Q: What does MACE-MPA-0 (machine-learned potential) give for Mn2Co3Ni3 (P-4m2, no. 115) (remark: without LO-TO splitting)?
A: The highest zone-center phonon is 256 cm-1.

Task: estimate the PBEsol result for Sn2Ge7Si (R3m, no. 160) (remark: doubtful: it includes the strain energy of another functional's geometry).
Answer: formation energy 0.06 eV/atom

Task: estimate the PBE result for a sheet of GeSb2STe3.
Answer: electron effective mass 0.10 m_e

Task: estimate the r2SCAN result for Hf2VPtSi4 (Pm) (+2% uniaxial strain along [100]).
Answer: lattice constant a 5.180 Å, lattice constant b 3.587 Å, lattice constant c 6.917 Å, density 9.279 g/cm³, mean distance to the nearest neighbour 2.506 Å and shortest distance from V to its first shell of neighbours 2.499 Å

Task: estimate the PBE result for AlCoNi (P3m1, no. 156) (at the lattice parameters of FeCoNi).
Answer: density of states within about 0.2 eV of the Fermi level 1.212 states/eV per atom, mean Fermi velocity 2.267 10⁵ m/s, spin polarisation near the Fermi level -60.73 % and largest spin moment on one atom 1.119 μB

Q: What does vdW-DF2 give for Li3Cd (Fm-3m)?
A: The lowest optical phonon at the zone centre (negative if imaginary) is 174.2 cm⁻¹.

Q: What does LDA give for MgTiO3 (P4mm) (at 5 GPa)?
A: The volume is 11.1 Å³/atom.
Measurements on MgTiO3 (R-3) at ambient pressure find a volume of 10.25 Å³/atom (diffraction).

Q: What does r2SCAN give for Re3B (Cmcm, no. 63) (under biaxial strain of -2.25% in the (001) plane) (remark: doubtful)?
A: The energy relative to the unstrained cell is 23.60 meV/atom.